Measurements on MnPtSn (F-43m) find a volume of 20.47 Å³/atom (diffraction). According to DFT (PBE), half-Heusler MnPtSn (F$\bar{4}$3m) has a V/N of 20.0 Å^3/atom.